Simulation summary

compound	space group	case	method	remark	result	measured
BiInS₃	Cmc2₁, orthorhombic	-	r2SCAN+D3(BJ)-ATM+SOC	-	V/N 26.9 Å^3/atom	-
HfO₈PbSi₂	I4̄m2, tetragonal	-	PBEsol	-	hole effective mass (harmonic mean over directions) 2.419 m_e; arithmetic mean of the Voigt and Reuss shear moduli 83.37 GPa; E_Hill 218.1 GPa; C11 341.4 GPa; C12 50.34 GPa	-
CuPt₄	I4/mmm, tetragonal	-	PBEsol	without LO-TO splitting	highest-frequency Γ mode without LO–TO splitting 232 cm-1	-
O₂SrZn	Pnma, orthorhombic	at 12 GPa	DD-r2SCANH	-	calculated band gap 4.96 eV	O2SrZn (Pnma): band gap = 3.95 eV (nanostructure, optical absorption edge)